r2SCAN+rVV10 gives AgCd2GaSe4 [Cm] a volume of 26.4 Å³/atom.
DFT (LDA) gives MnP-type PdSi [Pnma] a volume of 14.2 Å³/atom. When it is measured, the volume is 14.65 Å³/atom (diffraction).
DFT-r2SCAN predicts that Hf5N4 [I4/m] (spin-unpolarized) has a volume of 12.8 Å³/atom.
DFT-r2SCAN predicts that antiperovskite Mn3ZnN has a volume of 12.3 Å³/atom. Experimentally, it has a volume of 11.88 Å³/atom (diffraction).
DFT-r2SCAN predicts that Pb7In16HfO40 [Fmm2] has a volume of 14.9 Å³/atom.
DFT-r2SCAN gives FePd2 [I4/mmm] a volume of 14.2 Å³/atom.
DFT-r2SCAN predicts that HfNb2C2 [Immm] has a volume of 13.9 Å³/atom.
DFT-r2SCAN gives Li4F3 [R-3m] a volume of 9.6 Å³/atom.
r2SCAN+rVV10 gives Y4Te3Se4 [C2/m] a volume of 29.6 Å³/atom.
r2SCAN+U gives Na2MnCr2O6 [C2/m] a volume of 10.9 Å³/atom.
DFT-r2SCAN predicts that YSb3Te6 [P21/m] has a volume of 34.6 Å³/atom.
r2SCAN+rVV10 gives SrPdGa3 [Cmcm] a volume of 19.9 Å³/atom.
DFT-PBEsol gives VCrGeC [P-3m1] a volume of 11.2 Å³/atom.
DFT-r2SCAN predicts that GdTh5 [Cmmm] has a volume of 32.3 Å³/atom.
r2SCANh gives Ba16AsP7O24N8 [Cm] a volume of 16.1 Å³/atom.
PBE0 predicts that Ba15SrO4F24 [Cm] has a volume of 21.3 Å³/atom.
DFT-r2SCAN gives Pd5Hg3 [Cmmm] a volume of 16.9 Å³/atom.
r2SCAN+rVV10 gives ZrSnI6 [P-31c] a volume of 41.3 Å³/atom.
DFT-r2SCAN predicts that Sc6Rh5 [I4/mmm] has a volume of 17.2 Å³/atom.
r2SCAN+rVV10 gives Sb3Te4 [R-3m] (no spin) a volume of 32.0 Å³/atom.
vdW-DF-cx predicts that Sb4(PO4)3(SO4) [Cm] has a volume of 14.4 Å³/atom.
DFT-r2SCAN predicts that Lu17PtAl6O36 [P1] has a volume of 12.3 Å³/atom.
r2SCANh predicts that MgO has a volume of 9.2 Å³/atom. As measured, it has a volume of 9.35 Å³/atom (300 K, diffraction).
DFT-r2SCAN gives HfNb3Al2C2 [P63/mmc] a volume of 15.0 Å³/atom.
DFT-r2SCAN gives La2Cu7Ga3 [P2/m] a volume of 16.3 Å³/atom.
DFT-r2SCAN gives Ac2CdZn [Fm-3m] a volume of 31.9 Å³/atom.
DFT-r2SCAN predicts that YRh5 [P6/mmm] has a volume of 16.6 Å³/atom. As measured, it has a volume of 16.38 Å³/atom (diffraction).
DFT-r2SCAN predicts that LiMn6Ge6 [P6/mmm] has a volume of 14.2 Å³/atom.
r2SCAN+rVV10 gives GeI2F2 [C2/c] a volume of 27.8 Å³/atom.
HSE06+D3 predicts that Ba2CdAs2 [Cmc21] has a volume of 30.8 Å³/atom. Measurements on it find a volume of 32.18 Å³/atom (150 K, diffraction).
DFT-r2SCAN gives V3W4Mo4 [I4/mmm] a volume of 15.1 Å³/atom.
DFT-HSE06 predicts that CaAl2Se4 [Cccm] has a volume of 25.4 Å³/atom.